First-principles data

Sc₂Pt₂In (#127) was studied in r²SCAN, where its volume equals 19.0 Å³/atom.

ZrMoRu₂As₂ (#31) was studied in GGA-PBEsol, where its volume equals 15.2 Å³/atom.

Ti₃Rh₂In₃ (#189) was studied in r²SCAN+rVV10, where its volume equals 17.4 Å³/atom.

Within r²SCAN+rVV10, Ca₂MgO₂Br₂ (#139) is found to have a volume of 18.3 Å³/atom.

Rh₄Al₃Ge (#229) was studied in r²SCAN, where its volume equals 13.4 Å³/atom.

Measurements on ScRh (Pm-3m) find a volume of 16.45 Å³/atom (diffraction). B2 ScRh was studied in GGA-PBE, where its volume equals 16.8 Å³/atom.

Pb₈Zn₃F₂₂ (#2) was studied in r²SCAN, where its volume equals 14.6 Å³/atom.

Experimentally, ZrTe (P-6m2) has a volume of 23.68 Å³/atom (diffraction). WC-type zirconium monotelluride was studied in r²SCAN+rVV10, where its volume equals 24.0 Å³/atom.

When LuOI (P4/nmm) is measured, the volume is 22.80 Å³/atom (293 K, diffraction). LuOI (P4/nmm) was studied in r²SCAN+rVV10, where its volume equals 22.5 Å³/atom.

TiIrPt₂ (#129) was studied in r²SCAN, where its volume equals 14.9 Å³/atom.

Within r²SCAN, Sr₃Ca₃IrPt₂ (#174) is found to have a volume of 27.5 Å³/atom.

lithium bismuthate (#148) was studied in r²SCAN+rVV10, where its volume equals 12.2 Å³/atom.

Zn₃Be₂Te₅ (#5) was studied in HSE, where its volume equals 26.1 Å³/atom.

aluminum selenite (#176) was studied in r²SCAN, where its volume equals 13.2 Å³/atom.

Within rev-vdW-DF2, TlAc2I2 (P-3m1) is found to have a volume of 42.6 Å³/atom.

Fe₅S₁₂ (#2) (non-spin-polarized) was studied in r²SCAN+rVV10, where its volume equals 14.2 Å³/atom.